[DFT (r2SCAN)] TiVCP (#164): cell volume per atom = 11.8 Å3/atom
[r2SCAN+rVV10] Ba4SiI3 (#13): cell volume per atom = 42.6 Å3/atom
[r2SCAN+rVV10] MgIn2Se4 (Fd-3m): cell volume per atom = 25.7 Å3/atom
[DFT (r2SCAN)] SrCu2Zn9 (#141): cell volume per atom = 15.4 Å3/atom
[DFT (r2SCAN)] Fe6NiPt (#65): cell volume per atom = 12.3 Å3/atom
[r2SCAN+rVV10] AuAsSe (#8): cell volume per atom = 22.4 Å3/atom
[DFT (r2SCAN)] Ag7BiF12 (#148): cell volume per atom = 15.5 Å3/atom
[r2SCAN+U] CsPbCuF6 (#12): cell volume per atom = 18.2 Å3/atom
[r2SCAN+rVV10] C10H10Cl2Cr2N2O6 (#14): cell volume per atom = 11.2 Å3/atom
[DFT (r2SCAN)] Y2Co3Al14 (#194): cell volume per atom = 15.5 Å3/atom
[r2SCAN+rVV10] C4H4O4N2 (#14): cell volume per atom = 9.9 Å3/atom; vs measured: volume 10.99 Å³/atom (296 K, diffraction)
[r2SCAN+rVV10] Rb2Cu2HgCl6 (#12): cell volume per atom = 26.5 Å3/atom
[r2SCAN+rVV10] TaNb2Te6 (#8): cell volume per atom = 26.7 Å3/atom
[r2SCAN+rVV10] CsRbCeBr6 (P-31c): cell volume per atom = 43.5 Å3/atom
[DFT (r2SCAN)] Li2AcInO4 (#121): cell volume per atom = 13.2 Å3/atom
[DFT (r2SCAN)] Ta2CP (#194): cell volume per atom = 13.5 Å3/atom
[DFT (r2SCAN)] Pd3Cu2Ag2 (#12): cell volume per atom = 14.6 Å3/atom
[DFT (r2SCAN)] SrCa2Au2 (Cmc21): cell volume per atom = 30.4 Å3/atom
[DFT (r2SCAN)] Nd2Ir3Ge5 (Ibam): cell volume per atom = 18.5 Å3/atom
[DFT (r2SCAN)] Ba3Pd6Al2 (#229): cell volume per atom = 22.5 Å3/atom
[DFT (r2SCAN)] Pb2P2O7 (#2): cell volume per atom = 14.1 Å3/atom; vs measured: volume 13.86 Å³/atom (diffraction)
[r2SCAN+rVV10] Ba2Ga2As2P (#12): cell volume per atom = 26.7 Å3/atom
[DFT (r2SCAN)] Y3Pt2Ga7 (Cmmm): cell volume per atom = 19.4 Å3/atom
[DFT (r2SCAN)] Ag3ReBr2F6 (#12): cell volume per atom = 18.8 Å3/atom
[DFT (r2SCAN)] PrSi (#62): cell volume per atom = 24.8 Å3/atom
[DFT (r2SCAN)] K3Ca4F12 (#204): cell volume per atom = 17.9 Å3/atom
[r2SCAN+rVV10] ordered Cs1.5K0.5AuAs (#6): cell volume per atom = 34.1 Å3/atom
[DFT (r2SCAN)] LiNbFeSn (#216): cell volume per atom = 14.3 Å3/atom
[DFT (r2SCAN)] Cu2CdGeSeS3 (#8): cell volume per atom = 20.6 Å3/atom
[DFT (r2SCAN)] SrEuAg2As2 (#164): cell volume per atom = 24.3 Å3/atom
[r2SCAN+rVV10] La3ZnN (R-3c): cell volume per atom = 25.5 Å3/atom
[r2SCAN+rVV10] C4H8MoNO3S2 (#4): cell volume per atom = 11.4 Å3/atom